paracelsian (Al2BaSi2O8), (102) slab by r2SCAN -> surface energy 0.9 J/m²
In7GeO12 (space group R-3) by r2SCAN -> bulk modulus 167 GPa
Sn2CdBeAs4 (space group I-42m) by HSE06+D3 -> volume 24 Å³ per atom
Zn2MgO3 (space group R3m) by r2SCAN -> density 4.76 g/cm³, energy above competing phases 40 meV/atom, cohesive energy 4.24 eV/atom
ordered Hg0.25Cd0.5Zn0.25Sb (space group I212121) by HSE06 -> net moment 0.0 μB per atom
Na11Ca2Sc2As3 (space group P-3m1) by r2SCAN -> volume 35 Å³ per atom
AgTl2ICl2 (space group Cmmm) by r2SCAN -> energy of formation -0.9 eV per atom
PtTe5 (space group C2/m) by r²SCAN+rVV10 -> net moment 0.0 μB per atom
UW4C4 (space group I4/m) by r2SCAN (remark: the magnetic order is undecided) -> net moment 0.2 μB per atom
TiWSi4 (space group P4/mmm) by PBEsol -> calculated band gap 0.0 eV
GaCoMnV (space group F-43m), j: 1.1, double counting: fixed, bands: r2scan, kelvin: 600 by r²SCAN+DMFT at 600 K with J = 1.1 eV and a fixed double counting, paramagnetic, with an assumed rate for phonons (remark: with mostly assumed scattering) -> paramagnet's resistivity at 600 K by DMFT 329 μΩ cm, paramagnet's Seebeck coefficient at 600 K by DMFT 12 μV/K
ZnTa2O6 (space group P42/mnm), temperature: 300, mass of: Ta, mass: 121.8 by Boltzmann equation in PET-MAD, on a structure that the potential relaxed and DFT didn't, with Ta's mass set to 121.8 -> share of the lattice thermal conductivity that is tunnelling between modes at 300 K by the Boltzmann equation in a learned potential, with one element's mass changed 21.63 %, share of the heat-carrying phonons' scattering that is by four-phonon collisions at 300 K by the Boltzmann equation in a learned potential, with one element's mass changed 14.6 %, free path beyond which half of the heat is carried at 300 K by the Boltzmann equation in a learned potential, with one element's mass changed 5.0 nm, lattice thermal conductivity along a at 300 K by the Boltzmann equation in a learned potential, with one element's mass changed 4.10 W/(m K), lattice thermal conductivity along b at 300 K by the Boltzmann equation in a learned potential, with one element's mass changed 4.10 W/(m K), lattice thermal conductivity along c at 300 K by the Boltzmann equation in a learned potential, with one element's mass changed 3.18 W/(m K)
ZnSb2 (space group I4122) by HSE06 -> calculated band gap 0.0 eV
TaTi2HfN4 (space group P-6m2) by r2SCAN -> shear modulus 189 GPa, Young's modulus 469 GPa
TiTa2O7 (space group C2/m) by r²SCAN+U -> shear modulus 74 GPa, Young's modulus 196 GPa
HfPbO3 (space group R3c), (11-20) slab by r2SCAN -> surface energy 1.3 J/m²
NiMgGe (space group P4/nmm) by PBEsol -> volume 15 Å³ per atom [observed: NiMgGe (Pnma): volume 15.25 Å³/atom (293 K, diffraction)]
MoBa2O5 (space group P4mm) by r²SCAN, of the electrons alone, at long wavelengths -> birefringence 0.074, refractive index 1.937
ordered In2Te3.5Se1.5 (space group P2/m) by G0W0 with spin-orbit coupling -> calculated band gap 1.2 eV
Sn4TeSe3 (space group Pm), temperature: 900, bands: hse06, carriers: electrons, doping: 19 by strained cells' stresses (r²SCAN+rVV10) -> longitudinal modulus, as AMSET was given it 54 GPa
Zr2ScYN4 (space group R-3m) by r2SCAN -> net moment 0.0 μB per atom
Cd2AsI (space group I-42d), temperature: 300 by r²SCAN+rVV10 -> lattice thermal conductivity along c at 300 K by the Boltzmann equation in r2SCAN 0.72 W/(m K)
Ca3(BO3)2 (space group R-3c) by r²SCAN, Reuss's bound at 300 K -> Reuss bulk modulus at 300 K by r2SCAN 79.1 GPa
SmAcBe2O5 (space group C2), (10-1) surface by r2SCAN -> surface energy 1.2 J/m²